DFT results

Calculations on tetragonal HfMnO6Sr2 [#87] with AM05 yield a largest single-site spin moment (m_max) of 2.563 Bohr magnetons. Calculations on spinel Co3O4 with DFT (LDA) yield a largest single-site spin moment (m_max) of 2.150 Bohr magnetons. When it is measured, the ordered moment is 3.26 μB (spinel, powder, for Co, 4.2 K, neutron diffraction). Calculations on VHfZrNbO8 [I-4] (at 1.5 GPa) with DFT (r2SCAN) yield a largest single-site spin moment (m_max) of 1.489 Bohr magnetons. With PBE+U, we obtain for rhombohedral AgCr11O17 [#160] a largest single-site spin moment (m_max) of 3.420 Bohr magnetons. With DFT-PBE, we obtain for V2Cd10Al3 [Pnnm] a largest single-site spin moment (m_max) of 2.130 Bohr magnetons. Calculations on triclinic CoO2Zn [#1] with r2SCAN+rVV10 yield a largest single-site spin moment (m_max) of 2.388 Bohr magnetons. Calculations on rhombohedral Cu2GaO8Sc3 [#166] with DFT-PBE yield a largest single-site spin moment (m_max) of 0.592 Bohr magnetons. With BLYP, we obtain for monoclinic As2CsTe7V [#5] a largest single-site spin moment (m_max) of 1.735 Bohr magnetons. Calculations on trigonal AgCl6CrCs2 [#164] (-1% uniaxial strain along [11-20]) with hybrid DFT (HSE06) yield a largest single-site spin moment (m_max) of 3.013 Bohr magnetons. With DFT-PBE, we obtain for spinel MgO4V2 [#227] (remark: not the ground state) a largest single-site spin moment (m_max) of 1.811 Bohr magnetons and a ΔE relative to Imma of -59.31 meV atom⁻¹. As measured, MgO4V2 (Fd-3m) has an ordered moment of 0.47 μB (for V, the component along c, at a low temperature, by neutron diffraction, on a single crystal). Calculations on CdCl2-type Cl2Co [#166] (-0.8% uniaxial strain along [11-20]) with rVV10 yield a largest single-site spin moment (m_max) of 2.503 Bohr magnetons, a strain energy of 0.232 meV atom⁻¹ and a stress along the uniaxial loading direction (positive for tension) of -0.444 GPa. As measured, unstrained Cl2Co (rhombohedral, R-3m) has an ordered moment of 3 μB (for Co, neutron diffraction). Calculations on an ultrathin sheet of CrGeTe3 with DFT-PBEsol yield a largest single-site spin moment (m_max) of 3.073 Bohr magnetons.